First-principles data

PBEsol gives MgBeSe2 (Cm) (remark: doubtful) a CBM effective mass of 0.43 m0.
r2SCAN+rVV10 predicts that HfSnPtSe₆ (R3) (biaxial ε∥ = -1.2%, (0001) plane) has a calculated min. direct gap of 1.454 eV.
r2SCAN gives wurtzite MgSe (P6₃mc) (+2.25% strain along the [11̄00] axis, no transverse cell relaxation) a ⟨dNN⟩ of 2.589 Å, a shortest Mg–neighbor distance in the first coordination shell of 2.589 Å and a longest center-to-vertex distance in the Mg coordination polyhedron of 2.597 Å.
PBEsol predicts that Sn₂GePb₅ (Pm) (biaxial ε∥ = +1.5%, (001) plane) has a volume per atom of 37.9 Å3/atom.
r2SCAN gives Zr2N (P42/mnm) (remark: without LO-TO splitting) a maximum zone-center phonon frequency (no LO-TO splitting) of 541 cm-1.
r2SCAN+D3(BJ) predicts that SrCaSn₂O₆ (Imm2) has a wavenumber of the lowest-lying optical phonon at the Brillouin zone centre (negative if imaginary) of 16.24 cm-1, an average ε∞ of 3.922 and a directionally averaged long-wavelength refractive index of 1.980.
LDA predicts that Ag₂FeSnS₄ (Fmm2) has a maximum local spin moment of 3.108 μB.
vdW-DF3-opt1 predicts that Li3Nb2BiO9 (P-3m1) has a calculated min. direct gap of 1.798 eV.
PBEsol predicts that scheelite-type BaMoO₄ has a volume per atom of 16.3 Å3/atom. In experiments on BaMoO4 (I41/a), the volume is 16.67 Å³/atom (298 K, diffraction).
r2SCAN+SOC gives Cs2K2BeBi2 (R3m) a formation energy from the elements of -0.39 eV/atom.
LDA gives W₃Se₂Te₄ (P6̄m2) (remark: without LO-TO splitting) a maximum zone-center phonon frequency (no LO-TO splitting) of 295 cm-1.
MGGAC predicts that Mn₂NiPt₉ (P3̄m1) has a net spin moment of 0.93 Bohr magnetons per atom.
r2SCAN predicts that ScCu₃Al₂O₆ (P3̄m1) has a formation energy from the elements of -2.32 eV/atom.
rVV10 gives Ti2SiPTe2 (P-4m2) a stiffness matrix element C33 of 53.78 GPa, a stiffness matrix element C44 of 15.17 GPa and an isotropic Poisson ratio (VRH) of 0.246.
PBEsol gives Sr2Ta2O7 (Cmcm) a volume per atom of 13.9 Å3/atom. When Sr2Ta2O7 (Cmc21) is measured, the volume is 13.84 Å³/atom (diffraction).
r2SCAN gives PbHg3S4 (I-42m) a wavenumber of the lowest-lying optical phonon at the Brillouin zone centre (negative if imaginary) of 13.02 cm-1.